Calculated properties

When Rh2 S6 Sr1 in P-31m is calculated with HSE06 hybrid DFT (remark: without LO-TO splitting), the top optical phonon is 325 cm⁻¹. We ran SevenNet-l3i5+D3(BJ) (machine-learned potential) on delafossite CuInO2 in R-3m (remark: without LO-TO splitting) and found that its top optical phonon is 636 cm⁻¹. Measurements on it find a highest zone-centre phonon of 678 cm⁻¹ (3-layer polytype, powder, Raman). When Au3 S1 Se3 V1 in R3m is calculated with HSE12s (remark: without LO-TO splitting), the top optical phonon is 399 cm⁻¹. We ran DFT (PBEsol) on BeCd2SSe2 in Imm2 (remark: without LO-TO splitting) and found that its top optical phonon is 486 cm⁻¹. When Ni4 Si4 Y3 in Immm is calculated with MACE-MPA-0 (machine-learned potential) (remark: without LO-TO splitting), the top optical phonon is 365 cm⁻¹. We ran DFT (PBEsol) on Ba1 I1 O6 Tl1 in P312 (remark: without LO-TO splitting) and found that its top optical phonon is 669 cm⁻¹. We ran DFT (PBEsol) on greenockite (cadmium sulfide) (started as wurtzite) (remark: without LO-TO splitting) and found that its top optical phonon is 296 cm⁻¹. In experiments on CdS (F-43m), the highest zone-centre phonon is 246 cm⁻¹ (film, 4.1 nm, 100 K, in situ resonant Raman). When Ag1 Al1 Pt1 Ru1 in F-43m is calculated with r2SCAN meta-GGA (remark: doubtful; without LO-TO splitting), the top optical phonon is 219 cm⁻¹. When CaPdSi3 in Cmmm is calculated with PET-OMat-S (machine-learned potential) (remark: without LO-TO splitting), the top optical phonon is 466 cm⁻¹. We ran rVV10 on S2 Se2 Sn1 Ti1 in P-3m1 (remark: without LO-TO splitting) and found that its top optical phonon is 296 cm⁻¹. When Sc4RhAu2Ga in R-3m is calculated with HSE06 hybrid DFT (remark: without LO-TO splitting), the top optical phonon is 240 cm⁻¹. We ran PET-OMat-S (machine-learned potential) on Cd1 K2 P2 Rb2 in R-3m (remark: without LO-TO splitting) and found that its top optical phonon is 324 cm⁻¹. We ran MACE-MPA-0 (machine-learned potential) on O6 Pt3 Re1 in Cmmm (remark: without LO-TO splitting) and found that its top optical phonon is 535 cm⁻¹. When Hf2 Ir3 Y2 in R-3m is calculated with SevenNet-0 (machine-learned potential) (remark: doubtful: it relaxed to a cell whose proportions differ from the given one's by over 8%; without LO-TO splitting), the top optical phonon is 166 cm⁻¹. When PbCd2ZnSe4 in Cm is calculated with MACE-MPA-0 (machine-learned potential) (remark: without LO-TO splitting), the top optical phonon is 191 cm⁻¹. We ran SevenNet-l3i5 (machine-learned potential) on Hg4 S3 Se1 in P3m1 (remark: without LO-TO splitting) and found that its top optical phonon is 260 cm⁻¹.